CuZn2Ge in P6_3/mmc was studied in r2SCAN, where its formation energy equals 0.16 eV per atom.
Ga4Se3S in P6_3mc was studied in rVV10, where its lowest optical phonon at the zone centre (negative if imaginary) equals 12.51 cm⁻¹.
Within vdW-DF2, Ba2NF in R-3m (ε_biax = +1.6% in the (0001) plane) is found to have a volume of 25.0 Å³ per atom.
Within r2SCAN+rVV10, D03 Fe3Ge (uniaxial strain ∥ [111]: +2.4%, transverse dimensions constant) is found to have a net magnetic moment of 1.81 μB per atom. In experiments on unstrained Fe3Ge (Fm-3m), the saturation moment per atom is 1.323 μB (saturation magnetisation).